## Rb2NaCoH6 in P-3m1
mBJ results
theoretical band gap E_g: 4.35 eV

## Cd6S2Se3Te in Cm, +1.6% equibiaxial strain in (001), other strain components zero
DFT-HSE06 results
theoretical band gap E_g: 1.21 eV

## Y3LuTe2SeS in Pm
DFT-HSE06 results
theoretical band gap E_g: 0.00 eV

## MgCN2 in R-3m, -3% uniaxial strain along [0001], other dimensions held
GW (G₀W₀@PBE) results
theoretical band gap E_g: 6.23 eV

## In2SnGeGa2Se6 in Amm2, +2.25% equibiaxial strain in (001), other strain components zero
DFT-HSE06 results
theoretical band gap E_g: 0.00 eV

## LiLaS2 in R-3m
sX-LDA results
theoretical band gap E_g: 2.28 eV

## NiAgPd2Sn2 in P3m1
DFT-HSE06 results
theoretical band gap E_g: 0.00 eV

## ScAgHfS4 in Imma, -2% axial strain in the [010] direction
DFT-HSE06 results
theoretical band gap E_g: 1.65 eV

## PdNi7Ge4 in P-3m1
TASK results
theoretical band gap E_g: 0.00 eV

## NpNi2Ge2 in I4/mmm
DFT (LDA) results
theoretical band gap E_g: 0.00 eV

## β-lead(II) oxide
DFT (LDA) results
theoretical band gap E_g: 1.96 eV
experiment: band gap = 2.7 eV (at an unstated temperature)

## In3GaAsSb3 in R3m, +1.6% equibiaxial strain in (10-10), other strain components zero
AM05 results
theoretical band gap E_g: 0.00 eV

## Zr3TiO8 in I-42m, +1.6% equibiaxial strain in (001), other strain components zero
GW (G₀W₀@r2SCAN) results
theoretical band gap E_g: 5.21 eV

## HfZrSi2C4 in P3m1, +4.5% equibiaxial strain in (0001), other strain components zero
DFT-HSE06 results
theoretical band gap E_g: 1.77 eV

## Ir2Al3 in I4/mmm
DFT-PBEsol results
theoretical band gap E_g: 0.00 eV

## AsOFCl2 in P21/c
r2SCAN+D3(BJ) results
theoretical band gap E_g: 3.65 eV

## Sc2HfAs3 in I4/mmm
DFT-HSE06 results
theoretical band gap E_g: 0.00 eV

## ScNbF8 in Amm2
GW (G₀W₀@PBEsol) results
theoretical band gap E_g: 8.18 eV

## Mg6MnAs2 in P-62m, +1.5% axial strain in the [0001] direction
PBEsol+DMFT results
theoretical band gap E_g: 0.00 eV

## Rh2CuNiAl2 in Fmm2
DFT-HSE06 results
theoretical band gap E_g: 0.00 eV

## Rb2AgBiF6 in Fm-3m, in the Rb2AgYF6 lattice
DD-r2SCANH results
theoretical band gap E_g: 5.90 eV

## Ba2MnZnO2SeS in P3m1, ferromagnetic configuration
DFT-HSE06 results
theoretical band gap E_g: 1.89 eV

## Zr4Si4Te2SeS in I4mm
TASK results
theoretical band gap E_g: 0.00 eV

## Co2AlSi in Fm-3m, alternating spin-up and spin-down (110) planes
HSEsol results
theoretical band gap E_g: 0.00 eV

## Pt4GeTe5 in R-3m, under biaxial strain of -1.2% in the (11-20) plane
DFT-PBEsol results
theoretical band gap E_g: 0.00 eV

## MgLa2CoCd in P4/mmm
DFT-HSE06 results
theoretical band gap E_g: 0.00 eV

## Cu2Bi2O2SSe in P4mm
WC results
theoretical band gap E_g: 0.38 eV
experiment: BiCuOS0.5Se0.5 (alloy, P4/nmm): band gap = 0.89 eV (infrared diffuse reflectance)

## SnGe2Br6 in C2/m
rev-vdW-DF2 results
theoretical band gap E_g: 1.85 eV

## cyclohexasulfur (sulfur), under biaxial strain of -2.25% in the (11-20) plane
evGW@r2SCAN results
theoretical band gap E_g: 4.47 eV
experiment: unstrained S (Fddd): band gap = 2.5 eV

## Cd5CuO6 in P31m
DFT-HSE06 results
remark: doubtful
theoretical band gap E_g: 0.78 eV

## CaGaNO in Pca21
DFT-HSE06 results
theoretical band gap E_g: 3.05 eV

## C2H10N2O5 in P21212, under biaxial strain of +0.8% in the (100) plane
optB86b-vdW results
theoretical band gap E_g: 3.42 eV